Computed values

| compound | space group | system | experiment | method | remark | result |
|---|---|---|---|---|---|---|
| CO8Si2Sn | Pmmm, orthorhombic | - | - | MACE-MPA-0 (machine-learned potential) | - | softest optical mode frequency at q = 0 (negative if unstable) -808.0 cm⁻¹ |
| cubic CaO3Ti | - | - | - | GGA-PBE | - | electron band mass 0.55 m0 |
| SbSiSr | R3, rhombohedral | under 0.5 GPa pressure | - | GGA-PBEsol | - | volume change -1.163 % |
| InBaF3 | Pm-3m | - | - | SevenNet-0 (machine-learned potential) | - | formation energy per atom -2.44 eV atom⁻¹ |
| O6SnTi2 | C2, monoclinic | biaxially strained by +1% in the (001) plane | - | r²SCAN | - | electron band mass 1.89 m0 |
| SnFeGe | Ima2 | spins alternating (100) planes | - | r²SCAN | doubtful: it includes the strain energy of another functional's geometry | total energy with respect to the ferromagnetically initialised solution 436.0 meV per Fe atom |
| NbSe8Ta2V | Pmmm, orthorhombic | - | - | r²SCAN | doubtful: it includes the strain energy of another functional's geometry | formation energy per atom -0.73 eV atom⁻¹ |
| Cd2Hg5S7 | R3m, rhombohedral | - | - | WC | - | V/N 25.7 A^3/atom |
| MoTe2 | - | 2D sheet | - | revPBE | - | theoretical smallest direct gap 1.033 eV |
| NbO6Pb2Ru | I4/m, tetragonal | - | - | MACE-MPA-0 (machine-learned potential) | - | formation energy per atom -1.69 eV atom⁻¹ |
| K2NbO6Ta | R3m, rhombohedral | -2.25% (0001) biaxial strain, out-of-plane dimension fixed | unstrained KTa0.5Nb0.5O3 (alloy): band gap = 3.6 eV | GGA-PBE | - | theoretical band gap E_g 1.77 eV |
| CuSnO2 | P4mm | -2.4% biaxial strain in the (001) plane | - | PBE+D3(BJ) | doubtful | D(E) averaged from about 0.2 eV below to about 0.2 eV above E_F 0.253 states/eV per atom; mean carrier speed at the Fermi energy 4.902 10⁵ m/s; ΔE vs. the undeformed cell 11.80 meV per atom; average in-plane stress (tensile positive) -5.348 GPa |
| GeSi3O8 | C2 | +1.2% uniaxial strain along [010] | - | HSE06@PBE | - | theoretical smallest direct gap 6.721 eV |
| AgCo2Cu2 | R-3m, rhombohedral | - | - | EAM (force field) | - | bulk modulus B_0 129 GPa |
| MoTe4Ti | P4/mmm, tetragonal | +1.5% (001) biaxial strain, out-of-plane dimension fixed | - | GGA-PBEsol | - | D(E) averaged from about 0.2 eV below to about 0.2 eV above E_F 1.090 states/eV per atom; spin polarization around the Fermi energy 9.69 %; largest on-site spin moment 1.381 μ_B; ΔE vs. the undeformed cell 4.594 meV per atom; average in-plane stress (tensile positive) 2.252 GPa |
| GaInN2 | Pmc2_1, orthorhombic | +0.75% [010] uniaxial strain | - | GFN1-xTB (tight binding) | - | softest optical mode frequency at q = 0 (negative if unstable) 68.68 cm⁻¹ |
| Br3CsPb | Amm2, orthorhombic | +2.4% [010] uniaxial strain | - | GGA-PBEsol | - | largest Br–ligand distance in the first coordination shell 3.025 angstrom; mean ε_trans -0.344 % |
| Sc4O3S3 | P2/m | - | - | r²SCAN | - | mass per unit volume 3.418 g/cm³; nearest-neighbor distance averaged over all atoms 2.247 angstrom; lattice constant a 6.333 angstrom; cell parameter along the b axis 3.348 angstrom; unit-cell edge length c 7.619 angstrom; β (conventional cell) 103.0 ° |
| K2Se4ZnZr | F-43m, cubic | - | - | HSE06@PBE | - | theoretical band gap E_g 2.01 eV |
| GaO6Sr2Ta | P4/mbm, tetragonal | - | - | HSE | - | theoretical band gap E_g 3.08 eV |
| rock-salt YSe | Fm-3m | - | - | DFT-LDA | without LO-TO splitting | highest-frequency Γ mode without LO–TO splitting 222 cm⁻¹ |
| RbNaBeF4 | P63 | on the lattice of KNaBeF4 | - | r²SCAN | - | nearest-neighbor distance averaged over all atoms 1.797 angstrom; mean distance between the rubidium site and the 9 closest atoms 2.881 angstrom |
| HfTiMoN3 | P3m1 | - | - | PW91 | - | D(E) averaged from about 0.2 eV below to about 0.2 eV above E_F 0.519 states/eV per atom |
| LaO3Sc | P3m1, trigonal | - | LaO3Sc (Pnma): band gap = 6.0 eV (onset of optical conductivity) | GGA-PBE | - | theoretical smallest direct gap 3.916 eV |